Computed values

neodymium copper oxide Nd4Cu2O7 (#12) by BSE on r2SCAN → oxygen K-edge XANES linear dichroic signal 3.24 Mb, BSE depth of the lowest-energy O K-edge XAS peak below the CBM 0.2 eV
Ba3(BO3)As (#194), temperature: 300, mass of: Ba, mass: 40.0 by Boltzmann equation in the hybrid HSE06, with Ba's mass set to 40 → orientationally averaged κ_ph at room temperature from the BTE with HSE06 force constants and an artificial mass for one element 1.94 W/(m K), maximum directional κ_lat at room temperature from the phonon BTE with HSE06 force constants and an artificial mass for one element 2.08 W/(m K), phonon thermal conductivity κ_ph in the lowest-κ direction at room temperature, from the Boltzmann equation with the HSE06 hybrid functional and a modified mass for one element 1.65 W/(m K), lattice thermal conductivity anisotropy ratio κ_max/κ_min at room temperature (BTE, HSE06, one element's mass changed) 1.26, average κ_L without isotope scattering at room temperature (HSE06 BTE, one element's mass modified) 1.95 W/(m K), average phonon linewidth-to-frequency ratio at room temperature from the HSE06 Boltzmann transport equation with the mass of one element altered 3.05 %
calcium lanthanum tantalum oxide Ca2LaTaO6 (#7), (11-3) surface plane by DFT-r2SCAN → surface energy σ 1.2 J m⁻²
RaV13O18 (P1), gap: own, wavelength: 227, thickness: 500 by r2SCAN+U with independent particles and r2SCAN+U's gap → spread in the absorption edge across light polarizations 0.11 eV, absorption coefficient at 227 nm 20.19 per μm, maximum theoretical power conversion efficiency (PCE) of a solar absorber layer 500 nm thick 22.2 %, electronic contribution to the relative permittivity at the independent-particle level 9.12
chalcopyrite LiGaTe2 (I-42d) by r2SCAN+rVV10 → a-axis lattice thermal conductivity at room temperature (r2SCAN, phonon BTE) 5.28 W/(m K), r2SCAN lattice thermal conductivity κ_L in the b direction at room temperature from the phonon Boltzmann equation 5.28 W/(m K), κ_ph ∥ c (300 K, BTE, r2SCAN) 7.19 W/(m K), phonon mean free path at 50% cumulative lattice thermal conductivity at room temperature (BTE, r2SCAN) 104.6 nm, κ_L (avg., isotopically pure, 300 K, r2SCAN-BTE) 6.09 W/(m K), τ_4ph⁻¹/τ_tot⁻¹ for heat-carrying modes (r2SCAN-BTE, T = 300 K) 20.0 %
LaRhO3 (Pnma) by r2SCANh → average volume per atom 12 Å^3/atom [measured: volume = 12.43 Å³/atom (294 K, diffraction)]
YFe10Si2 (C2/m) by DFT-r2SCAN → net magnetic moment μ 1.9 μB/atom [measured: YFe10Si2 (ThMn12 type, I4/mmm): saturation moment per atom = 1.082 μB (77 K)]
potassium palladium phosphide K2Pd4P3 (#119) by linear response in r2SCAN → electron-phonon coupling constant λ 1.49